Mo6 Pb1 S4 Se4 [P-1, no. 2], (001) plane strained biaxially by +1%
functional: DFT (PBE)
volume: 20.8 Å³ per atom

PtAg4 [Im-3m]
functional: DFT (r2SCAN)
volume: 22.2 Å³ per atom

Cd1 Ge1 Mn1 O4 [Imma, no. 74], (001) plane strained biaxially by +1.2%
functional: DFT (PBEsol)
volume: 12.1 Å³ per atom

Ga5Al5C6As2 [P3m1]
functional: PET-OMat-S (machine-learned potential)
volume: 14.3 Å³ per atom

intermetallic Hf2Ni2Sn [P4/mbm, no. 127], +0.5% uniaxial deformation along [001]
functional: SevenNet-0 (machine-learned potential)
volume: 17.0 Å³ per atom

intermetallic LaPdCdCu [F-43m, no. 216]
functional: DFT (PBEsol)
volume: 20.1 Å³ per atom

O6 Te1 Tl6 [R-3, no. 148]
functional: DFT (PBE)
volume: 23.5 Å³ per atom

Ta3Mo3N4 [P4mm], -0.5% uniaxial strain along [110]
functional: DFT (r2SCAN)
volume: 11.5 Å³ per atom

ordered Ge0.5Si2.5N4 [R-3m, no. 166], (0001) plane strained biaxially by -1%
functional: PET-OMat-S (machine-learned potential)
volume: 8.6 Å³ per atom

intermetallic MnRh [Pm-3m, no. 221], (001) plane strained biaxially by -1%
functional: DFT (PBEsol)
volume: 13.2 Å³ per atom
experimental value: unstrained MnRh (Pm-3m): volume 14.20 Å³/atom (diffraction)

intermetallic ThGa2 [P6/mmm, no. 191]
functional: DFT (LDA)
volume: 21.1 Å³ per atom
experimental value: volume 22.17 Å³/atom (diffraction)

Cu2 Ge1 Te4 Zn1 [I-4, no. 82], (001) plane strained biaxially by +1.6%
functional: MACE-MPA-0 (machine-learned potential)
volume: 28.7 Å³ per atom

SnGe [Imm2], +3.6% uniaxial strain along [010]
functional: revPBE
volume: 32.0 Å³ per atom

Co1 K1 O7 P2 [P-1, no. 2]
functional: PBE+U
volume: 13.4 Å³ per atom

CaZrPd4P4 [C2/m], -1% biaxial strain in the (100) plane
functional: PET-OMat-S (machine-learned potential)
volume: 16.1 Å³ per atom

Al2PAs [Cm]
functional: PET-OMat-S+D3(BJ) (machine-learned potential)
volume: 21.5 Å³ per atom

ordered Mg0.2Zn0.8S0.8Se0.2 [R3m, no. 160], +0.75% uniaxial deformation along [1-100]
functional: DFT (PBEsol)
volume: 21.1 Å³ per atom

C1 Hf1 N2 Zr2 [I4/mmm, no. 139]
functional: SevenNet-l3i5 (machine-learned potential)
volume: 12.4 Å³ per atom

ordered W0.25Mo0.75S1.75Se0.25 [P3m1, no. 156]
functional: PBE+D3(BJ)
volume: 17.6 Å³ per atom

C1 Ge2 Si3 [Cm, no. 8]
functional: DFT (PBEsol)
volume: 17.1 Å³ per atom

Ti2NbN3 [Pmmm]
functional: PET-OMat-S (machine-learned potential)
volume: 10.1 Å³ per atom

B2 AgMg [Pm-3m]
functional: DFT (PBE)
remark: doubtful
volume: 18.5 Å³ per atom
experimental value: volume 18.00 Å³/atom (diffraction)

ZrCrN2 (zirconium chromium nitride) [P4/mmm, no. 123]
functional: DFT (PBEsol)
volume: 10.5 Å³ per atom

trigonal Se
functional: SevenNet-0+D3(BJ) (machine-learned potential)
volume: 26.3 Å³ per atom
experimental value: volume 27.26 Å³/atom (diffraction)

Ga4P3As [Cm]
functional: DFT (PBE)
volume: 21.6 Å³ per atom

ordered Sn0.5Si0.5O2 [Cmmm, no. 65], (010) plane strained biaxially by -1.2%
functional: rigid-ion Morse (force field)
volume: 9.9 Å³ per atom

intermetallic FeCoNi [Amm2, no. 38], (001) plane strained biaxially by -3%
functional: EAM (force field)
volume: 10.9 Å³ per atom

PtPdGe2 (platinum palladium germanide) [P21/m, no. 11], -1.5% uniaxial deformation along [010]
functional: DFT (PBEsol)
volume: 16.0 Å³ per atom

ordered W0.5Mo0.5SSe [P3m1, no. 156], (0001) plane strained biaxially by -2.4%
functional: PET-OMat-S+D3(BJ) (machine-learned potential)
volume: 17.9 Å³ per atom

ordered Si0.5Ge0.5 [P63/mmc, no. 194]
functional: GFN1-xTB (tight binding)
volume: 18.6 Å³ per atom

intermetallic HfFe [P-6m2, no. 187]
functional: MACE-MPA-0 (machine-learned potential)
volume: 16.5 Å³ per atom

ordered GaAs0.75P0.25 [P-43m, no. 215]
functional: DFT (PBE)
volume: 23.0 Å³ per atom